DFT (PBEsol) run on CoPtGeSi [P4mm] finished: volume = 13.5 Å³ per atom
optB88-vdW run on Mg14AgSb [P-6m2] finished: volume = 22.1 Å³ per atom
SevenNet-0 (machine-learned potential) run on Ag2In [P63/mmc] finished: volume = 19.9 Å³ per atom
PET-OMAD-S (machine-learned potential) run on K2S3 [Cmc21], under biaxial strain of +1.5% in the (001) plane finished: volume = 26.6 Å³ per atom [observed: unstrained K2S3 (Cmc21): volume = 27.08 Å³/atom (diffraction)]
rigid-ion Morse (force field) run on MgZn7O8 [Cm], +3% uniaxial strain along [100] finished: volume = 11.8 Å³ per atom
DFT (PBEsol) run on Ga3NPAs [Cm], -1% biaxial strain in the (001) plane finished: volume = 17.3 Å³ per atom
MACE-MPA-0 (machine-learned potential) run on Ta4CoNi3Si4 [Pm] finished: volume = 13.3 Å³ per atom
DFT (PBEsol) run on EuZnSi [Immm], -1.6% biaxial strain in the (100) plane finished: volume = 20.1 Å³ per atom [observed: unstrained EuZnSi (P63/mmc): volume = 23.02 Å³/atom (diffraction)]